Simulation summary

We ran r2SCAN+rVV10 on Rb2Te4TlU (P2/m) and found that its Drude plasma energy ħΩ_p is 1.28 eV, its vF,rms is 2.25 ×10⁵ m/s, its figure of merit ρ0λ is 76.9 ×10⁻¹⁶ Ω m², its minimum unscreened plasma frequency is 0.11 eV, its max. plasma freq. is 1.78 eV and its resistivity–mean free path product along the best axis is 40.2 ×10⁻¹⁶ Ω m².
When Ge4LaNi2Sr (Amm2) is calculated with r2SCAN, the Drude plasma energy ħΩ_p is 4.34 eV, the vF,rms is 5.75 ×10⁵ m/s, the figure of merit ρ0λ is 15.4 ×10⁻¹⁶ Ω m², the minimum unscreened plasma frequency is 3.09 eV, the max. plasma freq. is 5.07 eV and the resistivity–mean free path product along the best axis is 11.1 ×10⁻¹⁶ Ω m².
When RuTi5Zn4 (P4/mmm) is calculated with r2SCAN, the Drude plasma energy ħΩ_p is 1.61 eV, the vF,rms is 2.22 ×10⁵ m/s, the figure of merit ρ0λ is 46.3 ×10⁻¹⁶ Ω m², the minimum unscreened plasma frequency is 1.51 eV, the max. plasma freq. is 1.66 eV and the resistivity–mean free path product along the best axis is 43.8 ×10⁻¹⁶ Ω m².
When LaOSn (P4/nmm) is calculated with r2SCAN, the Drude plasma energy ħΩ_p is 4.44 eV, the vF,rms is 9.23 ×10⁵ m/s, the figure of merit ρ0λ is 25.4 ×10⁻¹⁶ Ω m², the minimum unscreened plasma frequency is 1.23 eV, the max. plasma freq. is 5.37 eV and the resistivity–mean free path product along the best axis is 18.1 ×10⁻¹⁶ Ω m².
When PtTe2 (P63mc) is calculated with r2SCAN+rVV10, the Drude plasma energy ħΩ_p is 2.27 eV, the vF,rms is 4.11 ×10⁵ m/s, the figure of merit ρ0λ is 42.0 ×10⁻¹⁶ Ω m², the minimum unscreened plasma frequency is 2.23 eV, the max. plasma freq. is 2.29 eV and the resistivity–mean free path product along the best axis is 40.4 ×10⁻¹⁶ Ω m². Experiment gives PtTe2 (P-3m1) a plasma energy of 3.43 eV (in the basal plane, 10 K, Drude-Lorentz fit to infrared conductivity).
We ran r2SCAN on As2CSc6 (P2_1/c) and found that its Drude plasma energy ħΩ_p is 1.36 eV, its vF,rms is 1.59 ×10⁵ m/s, its figure of merit ρ0λ is 47.1 ×10⁻¹⁶ Ω m², its minimum unscreened plasma frequency is 1.23 eV, its max. plasma freq. is 1.42 eV and its resistivity–mean free path product along the best axis is 40.6 ×10⁻¹⁶ Ω m².
When AuLaYZn (P4mm) is calculated with r2SCAN, the Drude plasma energy ħΩ_p is 3.68 eV, the vF,rms is 4.82 ×10⁵ m/s, the figure of merit ρ0λ is 18.3 ×10⁻¹⁶ Ω m², the minimum unscreened plasma frequency is 2.95 eV, the max. plasma freq. is 3.99 eV and the resistivity–mean free path product along the best axis is 15.8 ×10⁻¹⁶ Ω m².
When Tb5Tl3 (I4/mcm) is calculated with r2SCAN, the Drude plasma energy ħΩ_p is 1.30 eV, the vF,rms is 1.85 ×10⁵ m/s, the figure of merit ρ0λ is 59.6 ×10⁻¹⁶ Ω m², the minimum unscreened plasma frequency is 1.25 eV, the max. plasma freq. is 1.40 eV and the resistivity–mean free path product along the best axis is 51.9 ×10⁻¹⁶ Ω m².
We ran r2SCAN on Ag9Mg2Sn (P4/mmm) and found that its Drude plasma energy ħΩ_p is 6.31 eV, its vF,rms is 10.1 ×10⁵ m/s, its figure of merit ρ0λ is 13.4 ×10⁻¹⁶ Ω m², its minimum unscreened plasma frequency is 4.65 eV, its max. plasma freq. is 7.00 eV and its resistivity–mean free path product along the best axis is 11.3 ×10⁻¹⁶ Ω m².
When Cr8Ta3Ti (P3m1) is calculated with r2SCAN, the Drude plasma energy ħΩ_p is 2.99 eV, the vF,rms is 2.66 ×10⁵ m/s, the figure of merit ρ0λ is 15.9 ×10⁻¹⁶ Ω m², the minimum unscreened plasma frequency is 2.95 eV, the max. plasma freq. is 3.01 eV and the resistivity–mean free path product along the best axis is 13.7 ×10⁻¹⁶ Ω m².
When EuO6Ra2W (Fm-3m) is calculated with r2SCAN, the Drude plasma energy ħΩ_p is 0.66 eV, the vF,rms is 1.31 ×10⁵ m/s, the figure of merit ρ0λ is 220 ×10⁻¹⁶ Ω m² and the degree of transport spin polarisation is 100 %.
When AsMnPd (P-62m) is calculated with r2SCAN, the Drude plasma energy ħΩ_p is 3.38 eV, the vF,rms is 5.00 ×10⁵ m/s, the figure of merit ρ0λ is 23.5 ×10⁻¹⁶ Ω m², the minimum unscreened plasma frequency is 3.00 eV, the max. plasma freq. is 4.02 eV and the resistivity–mean free path product along the best axis is 16.6 ×10⁻¹⁶ Ω m².
We ran r2SCAN on Nb12ZnAl3 (Pmmm) and found that its Drude plasma energy ħΩ_p is 3.49 eV, its vF,rms is 2.53 ×10⁵ m/s, its figure of merit ρ0λ is 11.2 ×10⁻¹⁶ Ω m², its minimum unscreened plasma frequency is 3.45 eV, its max. plasma freq. is 3.57 eV and its resistivity–mean free path product along the best axis is 11.0 ×10⁻¹⁶ Ω m².
When Nb3TiV8 (P3m1) is calculated with r2SCAN, the Drude plasma energy ħΩ_p is 2.48 eV, the vF,rms is 1.69 ×10⁵ m/s, the figure of merit ρ0λ is 14.8 ×10⁻¹⁶ Ω m², the minimum unscreened plasma frequency is 2.25 eV, the max. plasma freq. is 2.59 eV and the resistivity–mean free path product along the best axis is 13.5 ×10⁻¹⁶ Ω m².
We ran r2SCAN on P3Ru4Y (P4/mmm) and found that its Drude plasma energy ħΩ_p is 4.56 eV, its vF,rms is 4.65 ×10⁵ m/s, its figure of merit ρ0λ is 12.8 ×10⁻¹⁶ Ω m², its minimum unscreened plasma frequency is 4.26 eV, its max. plasma freq. is 4.71 eV and its resistivity–mean free path product along the best axis is 12.3 ×10⁻¹⁶ Ω m².
We ran r2SCAN on CaNiPd (Imma) and found that its Drude plasma energy ħΩ_p is 3.39 eV, its vF,rms is 3.39 ×10⁵ m/s, its figure of merit ρ0λ is 15.9 ×10⁻¹⁶ Ω m², its minimum unscreened plasma frequency is 3.26 eV, its max. plasma freq. is 3.56 eV and its resistivity–mean free path product along the best axis is 14.5 ×10⁻¹⁶ Ω m².
When IrNi3Sb8 (P2/m) is calculated with r2SCAN, the Drude plasma energy ħΩ_p is 3.62 eV, the vF,rms is 5.62 ×10⁵ m/s, the figure of merit ρ0λ is 22.9 ×10⁻¹⁶ Ω m², the minimum unscreened plasma frequency is 2.81 eV, the max. plasma freq. is 4.43 eV and the resistivity–mean free path product along the best axis is 15.9 ×10⁻¹⁶ Ω m².
When Co6MoNb (Pmm2) is calculated with r2SCAN, the Drude plasma energy ħΩ_p is 2.63 eV, the vF,rms is 2.46 ×10⁵ m/s, the figure of merit ρ0λ is 18.9 ×10⁻¹⁶ Ω m², the minimum unscreened plasma frequency is 1.90 eV, the max. plasma freq. is 3.41 eV and the resistivity–mean free path product along the best axis is 11.3 ×10⁻¹⁶ Ω m².
We ran r2SCAN on Au3Ca8Pt2 (Cmmm) and found that its Drude plasma energy ħΩ_p is 2.62 eV, its vF,rms is 3.55 ×10⁵ m/s, its figure of merit ρ0λ is 29.2 ×10⁻¹⁶ Ω m², its minimum unscreened plasma frequency is 2.59 eV, its max. plasma freq. is 2.66 eV and its resistivity–mean free path product along the best axis is 26.7 ×10⁻¹⁶ Ω m².
When GaPdY4 (C2/c) is calculated with r2SCAN, the Drude plasma energy ħΩ_p is 2.12 eV, the vF,rms is 2.24 ×10⁵ m/s, the figure of merit ρ0λ is 27.4 ×10⁻¹⁶ Ω m², the minimum unscreened plasma frequency is 1.60 eV, the max. plasma freq. is 2.89 eV and the resistivity–mean free path product along the best axis is 16.3 ×10⁻¹⁶ Ω m².
We ran r2SCAN+rVV10 on K8O6Pu (R-3) and found that its Drude plasma energy ħΩ_p is 0.51 eV, its vF,rms is 1.93 ×10⁵ m/s, its figure of merit ρ0λ is 627 ×10⁻¹⁶ Ω m², its minimum unscreened plasma frequency is 0.07 eV, its max. plasma freq. is 0.62 eV and its resistivity–mean free path product along the best axis is 440 ×10⁻¹⁶ Ω m².
We ran r2SCAN on Cu4ScY5 (P4/mmm) and found that its Drude plasma energy ħΩ_p is 3.39 eV, its vF,rms is 3.96 ×10⁵ m/s, its figure of merit ρ0λ is 18.4 ×10⁻¹⁶ Ω m², its minimum unscreened plasma frequency is 1.20 eV, its max. plasma freq. is 4.07 eV and its resistivity–mean free path product along the best axis is 12.9 ×10⁻¹⁶ Ω m².
When Zr3TiAl8 (R3m) is calculated with r2SCAN, the Drude plasma energy ħΩ_p is 1.64 eV, the vF,rms is 3.20 ×10⁵ m/s, the figure of merit ρ0λ is 65.8 ×10⁻¹⁶ Ω m², the minimum unscreened plasma frequency is 1.64 eV, the max. plasma freq. is 1.65 eV and the resistivity–mean free path product along the best axis is 65.8 ×10⁻¹⁶ Ω m².
We ran r2SCAN on Al12Au7Ba2 (P-6) and found that its Drude plasma energy ħΩ_p is 3.47 eV, its vF,rms is 5.26 ×10⁵ m/s, its figure of merit ρ0λ is 23.3 ×10⁻¹⁶ Ω m², its minimum unscreened plasma frequency is 2.59 eV, its max. plasma freq. is 4.76 eV and its resistivity–mean free path product along the best axis is 12.6 ×10⁻¹⁶ Ω m².